Calculated properties

We ran DFT (PBEsol) on TiTaCu6 [Pmm2] and found that its atomic volume is 12.7 Å³/atom.
We ran revPBE on Hf₂TiN₃ [P-3m1, no. 164] and found that its electronic DOS in a window of about ±0.4 eV centered on the Fermi energy is 0.345 states/eV per atom.
When ordered Y₂Mg₀.₅Zn₀.₅S₄ [F-43m, no. 216] (uniaxial strain ∥ [111]: +0.75%) is calculated with mBJ, the computed smallest direct gap is 2.263 eV.
When CrCoCuPb [F-43m, no. 216] is calculated with MACE-MPA-0 (machine-learned potential) (remark: without LO-TO splitting), the highest optical phonon frequency at Γ is 174 cm-1.
We ran MACE-MPA-0 (machine-learned potential) on Ag3Cu3Sn2 [Pmm2] (-2% biaxial strain in the (001) plane) and found that its atomic volume is 16.9 Å³/atom.
When a two-dimensional (2D) nanosheet of PbGeS₂Se₂ is calculated with DFT-LDA, the work function is 5.92 eV.
We ran SCAN on HfTi₂VO₈ [Cmmm, no. 65] (remark: doubtful: it includes the strain energy of another functional's geometry) and found that its E_form is -3.28 eV/atom.
When cubic ZnIn2S4 [Fd-3m] is calculated with DFT (PBEsol), the density ρ is 4.753 g/cm^3, the mean nearest-neighbor separation is 2.430 angstrom, the cell length a is 10.58 angstrom and the average of the 6 shortest interatomic distances from the In site is 2.603 angstrom. As measured, ZnIn2S4 (Fd-3m) has a density of 4.74 g/cm³ (spinel, prepared at 40 kbar and 670 K, quenched) and a = 10.59 Å (spinel, prepared at 40 kbar and 670 K, quenched).
We ran PET-OMat-S (machine-learned potential) on RuNi₃Ge₂Si₂ [Pm, no. 6] and found that its B0 is 163 GPa.
We ran DFT (PBEsol) on niobium monosulfide (NbS) [P-6m2, no. 187] and found that its computed VBM–CBM gap is 0.00 eV.
When WMoSe2Te2 [P-6m2] (+1.2% biaxial strain in the (0001) plane) is calculated with HSE06@PBE (remark: doubtful: the step to a band edge, which was taken from another method's bands, may not hold here), the computed smallest direct gap is 0.910 eV.
When MgSc₂SiO₆ [P-6m2, no. 187] is calculated with DFT (PBE), the Debye temperature derived from elastic moduli is 550.1 K.
We ran DFT (PBEsol) on CuZr [Cm, no. 8] and found that its E_form is -0.14 eV/atom.
We ran vdW-DF-cx on ordered Ba₀.₅Sr₀.₅TiO₃ [Pmm2, no. 25] (uniaxial strain ∥ [100]: +0.75%) (remark: doubtful) and found that its direction-averaged hole mass mh (harmonic mean) is 1.148 m₀.
We ran LDA+U on a two-dimensional (2D) nanosheet of manganese(II) iodide (MnI₂) and found that its maximum local spin moment is 4.554 Bohr magnetons.
When NaCa₂LaTi₄O₁₂ [P-42m, no. 111] ((100) in-plane biaxial strain of +0.8%) is calculated with rev-vdW-DF2, the computed VBM–CBM gap is 1.85 eV.
We ran DFT (PBE) on titanium aluminide (TiAl) [P-6m2, no. 187] ((0001) in-plane biaxial strain of +1%) and found that its lowest optical phonon frequency at Γ (imaginary shown as negative) is 180.3 cm-1.
We ran HSE06@PBE on alpha-PbF2 [Pnma] (-1% biaxial strain in the (010) plane) (remark: doubtful: the step to a band edge, which was taken from another method's bands, may not hold here) and found that its computed VBM–CBM gap is 5.53 eV. Measurements on unstrained PbF2 (cubic, Fm-3m) find a band gap of 5.0 eV.
We ran HSE06@PBE on trigonal yttrium oxyfluoride and found that its computed VBM–CBM gap is 6.85 eV. Measurements on it find a band gap of 7.2 eV (powder).
When ordered InP₀.₅As₀.₅ [R3m, no. 160] is calculated with revPBE+D3(BJ), the computed smallest direct gap is 0.282 eV.
We ran RPBE on a two-dimensional (2D) nanosheet of ordered ZrSSe₀.₅Te₀.₅ (using the Mo₂S₂SeTe cell parameters) and found that its electronic DOS in a window of about ±0.2 eV centered on the Fermi energy is 0.765 states/eV per atom.
When Ge3C2 [Imm2] (at 16 GPa) is calculated with rev-vdW-DF2, the cell length a is 2.869 angstrom, the b is 2.875 angstrom, the lattice parameter c is 30.36 angstrom, the density ρ is 6.417 g/cm^3, the mean nearest-neighbor separation is 2.017 angstrom and the shortest C–neighbor distance in the first coordination shell is 1.657 angstrom.
We ran MACE-MPA-0 (machine-learned potential) on Cd₃MnTe₄ [Pmm2, no. 25] and found that its E_form is -0.41 eV/atom.
When HfSi₆C₇ [R3m, no. 160] is calculated with DFT (PBE), the electron effective mass is 1.20 m₀.
When ordered Sn₀.₅Ge₂.₅N₄ [R-3m, no. 166] ((11-20) in-plane biaxial strain of -1.6%) is calculated with r2SCAN meta-GGA (remark: doubtful), the direction-averaged hole mass mh (harmonic mean) is 1.081 m₀.
We ran RPBE on B1 zinc oxide ((001) in-plane biaxial strain of -1.6%) and found that its computed VBM–CBM gap is 1.18 eV. In the lab, unstrained ZnO (P63mc) shows a band gap of 3.4 eV.
When clausthalite (lead selenide) is calculated with r2SCAN meta-GGA, the density ρ is 8.061 g/cm^3, the mean nearest-neighbor separation is 3.089 angstrom, the cell length a is 6.178 angstrom and the average of the 6 shortest interatomic distances from the Pb site is 3.089 angstrom. Experimentally, it has a density of 8.15 g/cm³ (cubic) and a = 6.121 Å (rock-salt).
We ran RPBE on inverse perovskite Ba₃PbO [Pm-3m, no. 221] ((001) in-plane biaxial strain of -1.6%) and found that its atomic volume is 34.6 Å³/atom. As measured, unstrained Ba3PbO (Pm-3m) has a volume of 32.54 Å³/atom (diffraction).
We ran WC+SOC on NbWCN [P3m1, no. 156] and found that its electronic DOS in a window of about ±0.2 eV centered on the Fermi energy is 0.142 states/eV per atom.
When WSnS₄ [Imma, no. 74] ((001) in-plane biaxial strain of -3%) is calculated with MACE-MPA-0 (machine-learned potential), the atomic volume is 21.3 Å³/atom.
When SnGe3O8 [C2/m] (-1% uniaxial strain along [001]) is calculated with PET-OMat-S+D3(BJ) (machine-learned potential), the atomic volume is 10.2 Å³/atom.
When BiAs3Se2Te4 [Imm2] is calculated with DFT (PBE), the electronic DOS in a window of about ±0.2 eV centered on the Fermi energy is 0.560 states/eV per atom.